DFT results

| compound | symmetry | system | experimental value | method | remark | highest phonon wavenumber at q = 0 (without LO–TO splitting) [cm-1] |
|---|---|---|---|---|---|---|
| CuInSSe | Cc | - | - | SevenNet-0 (machine-learned potential) | without LO-TO splitting | 264 |
| PtIr3GeSi3 | Pm | - | - | MACE-MPA-0 (machine-learned potential) | without LO-TO splitting | 401 |
| NiZnS2 | C2/m | - | - | PET-OMat-S (machine-learned potential) | without LO-TO splitting | 364 |
| InAlSb2 | P3m1 | +2% [11-20] uniaxial strain, lateral dimensions fixed | - | PET-OMAD-S (machine-learned potential) | without LO-TO splitting | 293 |
| Mo3Co | Cmmm | - | - | SevenNet-l3i5 (machine-learned potential) | without LO-TO splitting | 213 |
| In2ScAlN4 | Cm | on the lattice of In2GaAlN4 | - | DFT-PBE | without LO-TO splitting | 666 |
| SnSb2Te4 | - | isolated sheet, -1.2% in-plane biaxial strain | - | PET-OMAD-S (machine-learned potential) | without LO-TO splitting | 167 |
| Cd2SeTe | R3m | - | - | PBE+D3(BJ) | without LO-TO splitting | 177 |
| SiGe | P3m1 | under uniaxial strain of -2% in the [0001] direction | Si0.5Ge0.5 (diamond-type random alloy, Fd-3m): highest zone-centre phonon = 490 cm⁻¹ (film, 300 K, Raman scattering) | Tersoff (force field) | without LO-TO splitting | 519 |
| fluorite-type LuH2 | Fm-3m | (110) biaxial strain, ε_∥ = +1.5%, ε_⊥ = 0 | unstrained LuH2 (Fm-3m): highest zone-centre phonon = 1200 cm⁻¹ (powder, Raman spectroscopy) | DFT-PBEsol | without LO-TO splitting | 1171 |
| ScAgCl4 | P2/m | - | - | PBE+D3(BJ) | without LO-TO splitting | 314 |
| AgCaAlAs2 | Pmmm | - | - | PET-OMat-S (machine-learned potential) | without LO-TO splitting | 236 |
| Al4GeO8 | C2/m | - | - | MACE-MPA-0 (machine-learned potential) | without LO-TO splitting | 835 |
| 1T-PdTe2 | - | - | - | BLYP | without LO-TO splitting | 160 |
| rock-salt TiC | - | under uniaxial strain of -1% in the [001] direction | - | MEAM (force field) | without LO-TO splitting | 712 |
| fluorite-type CoSi2 | - | - | - | DFT-PBEsol | without LO-TO splitting | 345 |
| SrO | P63/mmc | on the lattice of BaO | unstrained SrO (Fm-3m): highest zone-centre phonon = 224 cm⁻¹ | DFT-PBEsol | without LO-TO splitting | 378 |
| WO3 | Pm-3m | +0.75% biaxial strain in the (001) plane | - | PET-OMat-S (machine-learned potential) | without LO-TO splitting | 615 |
| CdCl2 | - | isolated sheet | - | DFT-PBEsol | without LO-TO splitting | 236 |
| CrSi2 | P6422 | - | highest zone-centre phonon = 456 cm⁻¹ (the highest Raman-active mode, at 295 K, by Raman spectroscopy, on a single crystal) | DFT-PBE | without LO-TO splitting | 467 |
| Na2PbCuBr6 | Fm-3m | - | - | PET-OMat-S (machine-learned potential) | without LO-TO splitting | 177 |
| trigonal Te | P3121 | - | highest zone-centre phonon = 142 cm⁻¹ (crystalline tellurium, Raman scattering) | DFT-PBE | without LO-TO splitting | 130 |
| Ru2Co3Ag5 | P-6m2 | - | - | SevenNet-0 (machine-learned potential) | without LO-TO splitting | 309 |
| K2CdSiSe4 | I-4 | under uniaxial strain of +0.5% in the [110] direction | - | DFT-PBE | without LO-TO splitting | 393 |
| In3PAsSb | P3m1 | - | - | SevenNet-l3i5 (machine-learned potential) | without LO-TO splitting | 299 |
| K2Be2AsP | P-6m2 | - | - | DFT-PBE | doubtful; without LO-TO splitting | 432 |
| CdMnO3 | I4/mcm | - | - | PET-OMat-S (machine-learned potential) | without LO-TO splitting | 626 |
| ScGaO3 | I4/mcm | - | - | SevenNet-l3i5 (machine-learned potential) | without LO-TO splitting | 818 |
| BiAgO2 | R-3m | - | - | DFT-PBEsol | without LO-TO splitting | 552 |
| YScGaN3 | P3m1 | - | - | DFT-r2SCAN | without LO-TO splitting | 642 |
| Li2PbNAs | P4/mmm | under biaxial strain of +1% in the (001) plane | - | optB88-vdW | without LO-TO splitting | 502 |
| TiTaNb2N4 | P3m1 | - | - | PET-MAD-S 1.6 (machine-learned potential) | without LO-TO splitting | 687 |